{"formula": "trigonal Al2NP", "sg": "P3m1, No. 156", "case": "-0.75% biaxial strain in the (10-10) plane", "xc": "r²SCAN", "mean atomic volume [A^3/atom]": 14.8}
{"formula": "tetragonal Ru2Sr3O7", "case": "-2% uniaxial strain along [100]", "xc": "PBE", "mean atomic volume [A^3/atom]": 13.3, "experiment": "unstrained Ru2Sr3O7 (I4/mmm): volume = 12.96 Å³/atom (diffraction)"}
{"formula": "HfZrCl8", "sg": "P2", "xc": "PET-OMAD-S+D3(BJ) (machine-learned potential)", "mean atomic volume [A^3/atom]": 25.5}
{"formula": "tetragonal Cd3STe2", "sg": "I-4m2, No. 119", "case": "+2% biaxial strain in the (100) plane", "xc": "PW91", "mean atomic volume [A^3/atom]": 33.2}